{"formula": "C6H14F2N2O10Sn2", "sg": "No. 2", "case": "at 1 GPa", "xc": "rev-vdW-DF2", "remark": "doubtful", "conduction-band effective mass [m₀]": 3.07}
{"formula": "Ag3BiKRb2Sb", "sg": "No. 160", "xc": "HSE06", "cell volume per atom [Å3/atom]": 35}
{"formula": "Nb6PdPt3Ta6", "sg": "No. 146", "xc": "r2SCAN", "lattice constant a [Å]": 7.308, "length of lattice vector c [Å]": 17.93, "D_calc [g/cc]": 14.02, "average nearest-neighbor distance ⟨d_NN⟩ [Å]": 2.651}
{"formula": "AlN (aluminum nitride)", "sg": "No. 160", "xc": "PBEsol", "hole effective mass (harmonic mean over directions) [m₀]": 0.734}
{"formula": "AlPd2", "sg": "No. 12", "xc": "HSE06", "calculated bandgap [eV]": 0.0}
{"formula": "Cs2HfF6 (cesium hexafluorohafnate)", "sg": "No. 225", "xc": "mBEEF", "conduction-band effective mass [m₀]": 0.52}
{"formula": "LiO2Sc", "sg": "No. 194", "xc": "r2SCAN", "conduction-band effective mass [m₀]": 0.59}
{"formula": "CrB-type manganese monoboride", "case": "+1.6% biaxial strain in the (010) plane", "xc": "LDA", "remark": "doubtful: the pseudopotential, basis or grid may have caused an error", "magnetic moment per atom [μB per atom]": 0.9, "experiment": "unstrained MnB (Cmcm): saturation moment per atom = 0.77 μB (10 K, vibrating-sample magnetometry)"}